Q: What does DFT (LDA) give for Si substituting for Bi (site 2 of 2) in GeBi2Te4 [R3m] (1 in 8) (remark: doubtful: it includes the strain energy of another functional's geometry)?
A: The substitution energy is 0.69 eV.

Task: estimate the rev-vdW-DF2 result for As incorporated on the Te sublattice in B2CTe [R3m] (dopant: As, 14.3%).
Answer: lattice constant a 3.058 Å, lattice constant c 18.41 Å, mean distance from the doped site to its 3 nearest neighbours 2.034 Å and change in volume per atom -1.503 %

Q: What does MS2 give for AlIn2GaO6 (aluminum indium gallium oxide) [R3] (remark: doubtful)?
A: The hole mass (harmonic mean over directions) is 1.809 m_e.

Task: estimate the DFT (PBE) result for InAlO3 (indium aluminum oxide) [R3c] (remark: without LO-TO splitting).
Answer: top optical phonon 656 cm⁻¹

Q: What does DFT (PBE) give for FeB-type HfSi (100) [Pnma] (13.8 Å thin film)?
A: The mean distance to the nearest neighbour is 2.570 Å, the distance between the film's outermost nuclei is 12.14 Å and the shortest distance between two atoms is 2.440 Å.

Q: What does DFT (PBEsol) give for the (010) surface of Au2O3 [Fdd2] (9.6 Å film)?
A: The ionization potential is 6.56 eV.

Task: estimate the DFT (r2SCAN) result for the (11-20) surface of CdZnS2 [P3m1] (5.9 Å film).
Answer: surface energy 0.43 J/m²

Q: What does DFT (PBEsol) give for Cu (111) (12.3 Å thin film)?
A: The mean distance to the nearest neighbour is 2.513 Å, the distance between the film's outermost nuclei is 10.27 Å and the shortest distance between two atoms is 2.512 Å.

Q: What does DFT (PBEsol) give for a neutral Sn vacancy defect in SnSiO4 [Cmmm] (+1% equibiaxial strain parallel to (001) ({001} of the underlying tetragonal lattice), 24-atom simulation cell, pure elements as reservoirs) (remark: doubtful)?
A: The defect formation energy is 9.36 eV.

Task: estimate the DFT (PBEsol) result for a neutral Zn vacancy defect (site 5 of 5) in MgZn5O6 (magnesium zinc oxide) [P3m1] (cell size N_atoms = 36) (remark: doubtful: the moment doesn't fit the electron count, so bands are partly filled on this k-mesh).
Answer: theoretical widest gap near the Fermi level 0.979 eV and theoretical gap between filled and empty levels 0.000 eV

Task: estimate the PBE+D3(BJ) result for a sheet of monoclinic InSe [C2/m] (1 layer).
Answer: mean distance to the nearest neighbour 2.669 Å, height between the outermost atoms 3.426 Å, lattice constant a 4.042 Å and lattice constant b 11.11 Å

Task: estimate the DFT (PBE) result for chalcopyrite CuInSe2 (110) (4.1 Å thin film).
Answer: mean distance to the nearest neighbour 2.456 Å, distance between the film's outermost nuclei 2.696 Å and shortest distance between two atoms 2.347 Å

Task: estimate the PBE+D3 result for Cs2SnGeBr3Cl3 [Pmmm].
Answer: hole mass (harmonic mean over directions) 0.073 m_e

Q: What does DFT (PBE) give for Si3GeSn2 [P3m1]?
A: The volume is 25.9 Å³ per atom.

Task: estimate the DFT (LDA) result for a sheet of 2H-MoTe2 [P63/mmc] (2 layers).
Answer: mean electron mass 0.48 electron masses

Measurements on W (Im-3m) find a volume of 15.85 Å³/atom (298 K, diffraction).
Q: What does SevenNet-0 (machine-learned potential) give for W?
A: The volume is 16.2 Å³ per atom.